monoclinic AlB7N6P2 (space group Cm) by PBE+D3(BJ) → lattice constant a 26.75 Å, lattice constant b 2.724 Å, lattice constant c 4.781 Å, density 2.382 g/cm³, mean distance to the nearest neighbour 1.534 Å, β of the conventional cell 95.61 °
trigonal S4VW (space group P-3m1), -1% biaxial strain in the (0001) plane by PBE+D3(BJ) → lattice constant a 3.115 Å, lattice constant c 23.77 Å, density 6.035 g/cm³, mean distance to the nearest neighbour 2.366 Å, shortest distance from S to its first shell of neighbours 2.332 Å, longest distance from S to its first shell of neighbours 2.399 Å
Pb2CoHgO4 (space group P4/mmm) by PBEsol → lattice constant a 3.702 Å, lattice constant c 9.439 Å, density 9.474 g/cm³, mean distance to the nearest neighbour 2.174 Å
rhombohedral GeMgO6SiZn (space group R3) by PBE → lattice constant a 4.912 Å, lattice constant c 13.90 Å, density 4.914 g/cm³, mean distance to the nearest neighbour 1.865 Å
ScAl3N4 (space group Pm-3m) by PBEsol → lattice constant a 4.188 Å, density 4.114 g/cm³, mean distance to the nearest neighbour 2.094 Å, shortest distance from Al to its first shell of neighbours 2.094 Å, longest distance from Al to its first shell of neighbours 2.094 Å
HfNb3O8 (space group Pmmm), +0.8% biaxial strain in the (001) plane by r2SCAN → lattice constant a 3.045 Å, lattice constant b 6.920 Å, lattice constant c 6.913 Å, density 6.672 g/cm³, mean distance to the nearest neighbour 2.041 Å, shortest distance from Hf to its first shell of neighbours 2.066 Å
layered perovskite Li2O7SrTa2 (space group I4/mmm) by PBE → lattice constant a 3.978 Å, lattice constant c 18.49 Å, density 6.529 g/cm³, mean distance to the nearest neighbour 2.051 Å, shortest distance from O to its first shell of neighbours 1.895 Å, longest distance from O to its first shell of neighbours 2.115 Å [expt.: a = 3.95, c = 18.2 Å (diffraction)]
LiAu2 (space group P-3m1), +1.2% biaxial strain in the (0001) plane by PBEsol → lattice constant a 2.858 Å, lattice constant c 6.792 Å, density 13.86 g/cm³, mean distance to the nearest neighbour 2.691 Å, shortest distance from Li to its first shell of neighbours 2.691 Å, longest distance from Li to its first shell of neighbours 2.858 Å
WC-type NNb, -2.4% biaxial strain in the (0001) plane by PBE → lattice constant a 2.889 Å, lattice constant c 2.907 Å, density 8.452 g/cm³, mean distance to the nearest neighbour 2.212 Å, shortest distance from Nb to its first shell of neighbours 2.212 Å, longest distance from Nb to its first shell of neighbours 2.212 Å [expt.: unstrained NNb (WC type, P-6m2): a = 2.95 Å (Nb-rich limit of homogeneity range); unstrained NNb (δ, cubic, B1 (rock-salt), Fm-3m): density = 8.2 g/cm³ (directly measured density)]
monoclinic NbSi4TaZr2 (space group P2/m) by r2SCAN → lattice constant a 6.443 Å, lattice constant b 3.710 Å, lattice constant c 6.459 Å, density 6.481 g/cm³, mean distance to the nearest neighbour 2.606 Å, β of the conventional cell 109.3 °
hexagonal EuSi3Zn3 (space group P6_3/mmc) by PBE+U → lattice constant a 4.264 Å, lattice constant c 18.72 Å
trigonal In8S3Se3Te2 (space group P3m1) by PBE+D3(BJ) → lattice constant a 4.039 Å, lattice constant c 33.27 Å, density 5.323 g/cm³, mean distance to the nearest neighbour 2.657 Å
rhombohedral Co3NiSi8 (space group R-3m), +1% biaxial strain in the (10-10) plane by PBE → lattice constant a 3.778 Å, lattice constant c 37.63 Å, density 4.882 g/cm³, mean distance to the nearest neighbour 2.311 Å, shortest distance from Co to its first shell of neighbours 2.294 Å, longest distance from Co to its first shell of neighbours 2.353 Å
rutile GeO2 (space group P42/mnm), -2% biaxial strain in the (001) plane by PBE → lattice constant a 4.396 Å, lattice constant c 2.946 Å, density 6.102 g/cm³, mean distance to the nearest neighbour 1.900 Å, shortest distance from O to its first shell of neighbours 1.900 Å, longest distance from O to its first shell of neighbours 1.905 Å [expt.: unstrained GeO2 (P42/mnm): a = 4.396 Å (298 K, X-ray powder diffraction); unstrained GeO2 (argutite, P42/mnm): density = 6.28 g/cm³ (from X-ray cell)]
rhombohedral Ni3O6Te (space group R3), -2% biaxial strain in the (0001) plane by PBEsol → lattice constant a 4.967 Å, lattice constant c 14.05 Å, density 6.633 g/cm³, mean distance to the nearest neighbour 1.970 Å, shortest distance from Ni to its first shell of neighbours 1.973 Å, longest distance from Ni to its first shell of neighbours 2.114 Å [expt.: unstrained Ni3O6Te (R3): a = 5.106, c = 13.762 Å (295 K, X-ray powder diffraction)]
theta-TaN (space group P-6m2), -1.5% biaxial strain in the (0001) plane by PBE → lattice constant a 2.908 Å, lattice constant c 2.916 Å, density 15.16 g/cm³, mean distance to the nearest neighbour 2.224 Å, shortest distance from Ta to its first shell of neighbours 2.224 Å, longest distance from Ta to its first shell of neighbours 2.224 Å [expt.: unstrained TaN (δ, WC type, P-6m2): a = 2.925, c = 2.876 Å (N-deficient, TaN0.80-TaN0.90); unstrained TaN (ε, hexagonal, P-62m): density = 14.3 g/cm³]